Simulation summary

PBE+D3 gives phenacite-type Li2MoO4 a longitudinal acoustic velocity (v_L) of 4.78 km s⁻¹, a shear-wave speed of 2.37 km s⁻¹ and a T_Debye of 330 K. optB88-vdW gives Ti2AlC MAX phase in P63/mmc a longitudinal acoustic velocity (v_L) of 8.47 km s⁻¹, a shear-wave speed of 5.29 km s⁻¹ and a T_Debye of 721 K. When it is measured, the longitudinal speed of sound is 8.59 km/s (polycrystal, resonant ultrasound spectroscopy), the transverse speed of sound is 5.298 km/s (polycrystal, ultrasonic speeds of sound) and the Debye temperature is 732 K (polycrystal, from elastic constants, ultrasonic speeds of sound). optB86b-vdW gives YBCO (Ba2YCu3O7) a longitudinal acoustic velocity (v_L) of 5.66 km s⁻¹, a shear-wave speed of 3.07 km s⁻¹ and a T_Debye of 428 K. When Ba2YCu3O7 (Pmmm) is measured, the longitudinal speed of sound is 4.2 km/s (ceramic, 300 K), the transverse speed of sound is 2.6 km/s (ceramic, 300 K) and the Debye temperature is 383 K (calorimetric, from T^3 term at 6-12 K; oxygen-deficient, O7-δ). revTPSS predicts that CrP4 in No. 15 has a longitudinal acoustic velocity (v_L) of 8.32 km s⁻¹, a shear-wave speed of 5.22 km s⁻¹ and a T_Debye of 691 K. optB86b-vdW predicts that B20 FeGe in P213 has a longitudinal acoustic velocity (v_L) of 5.80 km s⁻¹, a shear-wave speed of 3.20 km s⁻¹ and a T_Debye of 458 K. Experimentally, it has a Debye temperature of 390 K (cubic B20, single crystal, calorimetric, low-temperature specific heat). r2SCAN+D4 predicts that AlB2-type MgB2 in P6/mmm has a longitudinal acoustic velocity (v_L) of 11.1 km s⁻¹, a shear-wave speed of 6.99 km s⁻¹ and a T_Debye of 1055 K. In the lab, it shows a Debye temperature of 920 K (calorimetric, effective value from 300 K specific heat). revTPSS predicts that Nb has a longitudinal acoustic velocity (v_L) of 5.10 km s⁻¹, a shear-wave speed of 1.97 km s⁻¹ and a T_Debye of 251 K. In the lab, Nb (Im-3m) shows a longitudinal speed of sound of 5.06 km/s, a transverse speed of sound of 2100 m/s (bcc) and a Debye temperature of 275 K (bcc, 298 K). DFT (PBEsol) predicts that CdI2-type HfTe2 has a longitudinal acoustic velocity (v_L) of 2.59 km s⁻¹, a shear-wave speed of 1.62 km s⁻¹ and a T_Debye of 169 K.